When Ga5AlSbP5 [Cm] is calculated with PET-MAD-S 1.6 (machine-learned potential), the formation energy is -0.46 eV per atom.
We ran PBEsol on a (10-10)-oriented surface of 2H-ZnSe (6.9 Å thick) and found that its mean distance to the nearest neighbour is 2.369 Å, its distance between the film's outermost nuclei is 5.038 Å and its shortest distance between two atoms is 2.329 Å.
When a neutral boron vacancy (site 1 of 3) in hP12-WB2 [P6_3/mmc] (48-atom host supercell) is calculated with PBE, the density of states within about 0.4 eV of the Fermi level is 0.297 states/eV per atom.
We ran PBE+D3(BJ) on rhombohedral In2Te3 [R-3m] and found that its volume is 29.7 Å³ per atom. In experiments on In2Te3 (F-43m), the volume is 35.18 Å³/atom (diffraction).
When a (10-10)-oriented surface of trigonal Rb2SnF6 [P-3m1] (10.7 Å thick) is calculated with PBE, the ionization energy is 7.44 eV.
When orthorhombic ordered Zr0.5Ti0.5Si2 [Amm2] is calculated with PBE, the density of states within about 0.2 eV of the Fermi level is 0.236 states/eV per atom.
We ran PBEsol on Na3As-type Na3Sb and found that its formation energy is -0.43 eV per atom. Experiment gives it a formation enthalpy of -219.5 kJ/mol (298 K).
We ran HSEsol on a sheet of CoCl2 [P-3m1] (1 layer) and found that its electron affinity is 4.15 eV.